Computed values

Q: What does DFT-PBEsol give for In8P3As4Sb (Pm)?
A: The ΘD (elastic) is 244.5 K.

Task: estimate the DFT-PBEsol result for Ta3Os2RuFe3Zn3 (Imm2).
Answer: total magnetic moment per atom 0.2 μB/atom

Q: What does DFT-r2SCAN give for CdZn5S4Se2 (P3m1) (sheared by +2.25% between the [11-20] and [1-100] axes) (remark: without LO-TO splitting)?
A: The maximum zone-center phonon frequency (no LO-TO splitting) is 335 1/cm.

Q: What does DFT-PBEsol give for TaHfWMo (P4mm) (remark: without LO-TO splitting)?
A: The maximum zone-center phonon frequency (no LO-TO splitting) is 208 1/cm.

Q: What does PET-MAD-S 1.6 (machine-learned potential) give for Nb4N5 (I4/m) (biaxially strained by -1.6% in the (001) plane)?
A: The average volume per atom is 11 A^3/atom.
Experimentally, unstrained Nb4N5 (I4/m) has a volume of 11.28 Å³/atom (diffraction).

Q: What does DFT-r2SCAN give for SiTe2 (I-42d) (+1.6% strain along [001], no Poisson relaxation)?
A: The strain-induced change in total energy is 0.725 meV per atom and the applied uniaxial stress (σ > 0 for tension) is 0.432 GPa.

Q: What does DFT-PBEsol give for CaZnSi (Imma)?
A: The average volume per atom is 18 A^3/atom.

Q: What does DFT-r2SCAN give for Cs3RbPd2TeSe3 (P1)?
A: The directionally averaged hole effective mass (harmonic mean) is 1.343 m_0, the Γ-point frequency of the computational cell's topmost phonon branch is 217.6 1/cm and the formation energy referenced to the C2 phases of Cs3RbPd2Te4 and Cs3RbPd2Se4 is 8.776 meV per atom.

Task: estimate the DFT-r2SCAN result for Mg2SnGeP4 (I-4).
Answer: unit cell dimension a 5.819 angstrom, lattice parameter c 11.08 angstrom, crystal density 3.221 g/cm³ and nearest-neighbor distance averaged over all atoms 2.409 angstrom

Q: What does DFT-r2SCAN give for SrCaY2Au4Zn4 (C2/m) (+2.4% biaxial strain parallel to (001), zero out-of-plane strain)?
A: The strain-induced change in total energy is 11.42 meV per atom and the average in-plane stress (σxx + σyy)/2 (tensile > 0) is 3.262 GPa.

Task: estimate the GFN1-xTB (tight binding) result for Ga3BP4 (P-4m2) (biaxially strained by +0.75% in the (001) plane).
Answer: strain-induced change in total energy 0.907 meV per atom and average in-plane stress (σxx + σyy)/2 (tensile > 0) 0.964 GPa

Q: What does PET-OMat-S (machine-learned potential) give for Ga3AlPSb3 (Cm) (biaxially strained by +2% in the (010) plane)?
A: The strain-induced change in total energy is 7.158 meV per atom and the average in-plane stress (σxx + σyy)/2 (tensile > 0) is 2.030 GPa.